compound, space group, system, method, result, experiment
tetragonal magnesium niobate, P42/mnm, -1% biaxial strain in the (001) plane, MACE-MPA-0 (machine-learned potential), volume per atom 12 A^3/atom, unstrained MgNb2O6 (Pbcn): volume = 11.31 Å³/atom (diffraction)
rhombohedral GaY3N4, R-3m, -, DFT (LDA), Voigt–Reuss–Hill shear modulus 78.29 GPa; Hill-averaged Young's modulus 206.2 GPa; stiffness matrix element C11 317.1 GPa; stiffness matrix element C12 145.3 GPa; stiffness matrix element C13 104.7 GPa, -